compound & space group & case & method & remark & result & measured \\
\hline
ScVO$_{4}$ (scandium orthovanadate) & Cmcm, No. 63 & - & HSE & - & calculated direct band gap 4.64 eV & ScVO4 (I41/amd): optical gap 3.49 eV (77 K, lowest band of the luminescence excitation spectrum) \\
Sn$_{4}$Th$_{5}$ & P6$_{3}$/mcm, No. 193 & (0001)-oriented surface & GGA-PBE & - & surface energy σ 1.19 J m⁻² & - \\
defect chalcopyrite Al$_{2}$HgSe$_{4}$ & - & (110)-oriented surface & r2SCAN+rVV10 & may be polar & surface energy σ 0.70 J m⁻² & - \\
AuSi$_{3}$Th$_{2}$ & Imm2, No. 44 & (112)-oriented surface & r2SCAN+rVV10 & - & surface energy σ 1.41 J m⁻² & - \\
Zr2Ru2PtGe2 & P-4m2 & no spin & r²SCAN & - & volume per atom 17.5 A^3/atom & - \\
GaGeLaO$_{5}$ & Pbam, No. 55 & - & r²SCAN & - & heat of formation -2.57 eV/atom & - \\
BaBrCl (barium chlorobromide) & P4/nmm, No. 129 & - & r2SCAN+U ΔSCF, scaled to measurement & - & estimated E$_{abs}$ (Eu²⁺, lowest 4f→5d) 3.26 eV & - \\
SnSe grown at 500 °C (anion share 1) with Na at a doping level of 10^19.75 cm⁻³ & - & - & VASP (PBEsol) & - & log10 hole carrier concentration (cm-3) 20.16; acceptor energy level 0.00147 eV; log10 dopant solubility [cm^-3] 20.64; supersaturation (μ − μ$_{sat}$) -0.288 eV & - \\